(1 0 0)-oriented Ga7AlSb8 surface in F-43m, #216
functional: DFT-r2SCAN
E_surf: 0.75 J/m2

Ca2Ti3O8 in C2/m, #12
functional: DFT-r2SCAN
electronic dielectric constant used for the polaron calculation: 4.45
static dielectric constant used in the polaron calculation: 44.9
average LO phonon energy: 76 meV

Bi3NbO7 in C2221, #20
functional: DD-RSH-CAM with spin-orbit coupling
theoretical electronic band gap: 3.31 eV

CsBiTe2 in R-3m, #166
functional: DFT-HSE06
theoretical direct band gap: 1.85 eV
theoretical electronic band gap Eg with SOC included: 0.79 eV

(1 1 0)-oriented MgZn2O3 surface in Cmc21, #36
functional: r²SCAN+rVV10
E_surf: 1.44 J/m2

AuVP2Se6 in P1, #1
functional: DFT-HSE06
theoretical electronic band gap: 1.42 eV

wolframite-type ScTaO4, neutral Sc-site vacancy (V_Sc)
functional: DFT-r2SCAN
ΔM_tot per vacancy: 1 μB

Zr3GeN in Cmcm, #63
functional: DFT-r2SCAN
bulk modulus B: 166 GPa

O3-KCrO2
functional: DFT-r2SCAN
volumetric mass density: 4.28 g/cm3
energy above the convex hull of competing phases: -52 meV per atom
E_coh: 4.65 eV per atom

Nb3S4 in P63/m, #176
functional: DFT-r2SCAN
ΔEf: -1.30 eV per atom

La4Ge3Sb in Cmmm, #65
functional: DFT-r2SCAN
elastic shear modulus: 18 GPa
Young modulus: 49 GPa

EuMoO4 in I41/a, (112) surface
functional: r²SCAN+U
work function φ: 3.93 eV

Ag8Cd4HfSi3Te8Se8 in C2, #5
functional: r²SCAN+rVV10
bulk modulus B: 43 GPa

MnFe5Ge3 in P-31m
functional: DFT-r2SCAN
elastic shear modulus: 29 GPa
Young modulus: 80 GPa

Sc2AsS in R-3m, #166
functional: DFT-r2SCAN
bulk modulus B: 96 GPa

Na3GdI3Br3 in Cm, #8
functional: DFT-HSE06
theoretical electronic band gap: 4.07 eV

Zn7FeTa16N32 in P1, #1
functional: DFT-HSE06
theoretical electronic band gap: 0.49 eV

BaLa4O6 in Cmcm, #63
functional: DFT-r2SCAN
elastic shear modulus: 43 GPa
Young modulus: 114 GPa

diopside (CaMgSi2O6)
functional: r²SCAN+U
volumetric mass density: 3.27 g/cm3
energy above the convex hull of competing phases: -16 meV per atom
experiment: density = 3.277 g/cm³ (diopside, single crystal, 298 K, X-ray density)

PdCu5Ga2 in Pbam, (041) surface
functional: DFT-r2SCAN
work function φ: 4.80 eV

BaTl2Sb in P4/mmm, #123
functional: r²SCAN+rVV10
bulk modulus B: 34 GPa

ZnCN2 in I-42d, #122
functional: DD-r²SCANH with spin-orbit coupling
theoretical electronic band gap: 6.10 eV
experiment: band gap = 4.32 eV (indirect gap)

Tl2CdSnTe4 in I-42m
functional: DFT-HSE06
theoretical direct band gap: 0.91 eV
theoretical electronic band gap Eg with SOC included: 0.68 eV

K2SnTe3 in Cmce, #64
functional: r²SCAN+rVV10
bulk modulus B: 19 GPa

double perovskite Pb2MgTeO6 in Fm-3m, #225
functional: DFT-HSE06
volume per atom: 12.7 Å³ per atom
experiment: volume = 12.72 Å³/atom (diffraction)

LaGeS3 in P21/c, #14
functional: r²SCAN+rVV10
volumetric mass density: 4.33 g/cm3
energy above the convex hull of competing phases: 24 meV per atom
E_coh: 4.98 eV per atom

CsNaSe in P4/nmm, #129
functional: DFT-HSE06
theoretical electronic band gap: 3.00 eV

Ba5Bi2O2 in P4/mmm
functional: r²SCAN+rVV10
volumetric mass density: 6.19 g/cm3
energy above the convex hull of competing phases: 42 meV per atom
E_coh: 4.37 eV per atom

(1 0 1)-oriented LiAu2Si surface in Pnma, #62
functional: DFT-r2SCAN
work function φ: 4.17 eV

Cu10Hg3Zn2Sn5S20 in C2, #5, Ru atom occupying a Cu lattice site (Ru_Cu)
functional: the study of a defect (r²SCAN, against HSE06's band edges)
ΔEf of the defect at midgap under optimal growth conditions for its formation: 2.59 eV

HgGa4As4Se in R3m, #160
functional: HSE06+D3
total magnetic moment per atom: 0.00 Bohr magnetons per atom

Zr2Cr4Si5 in Ibam, no spin
functional: DFT-r2SCAN
volumetric mass density: 5.91 g/cm3
E_coh: 4.87 eV per atom
Fermi-level density of states: 0.594 per eV per atom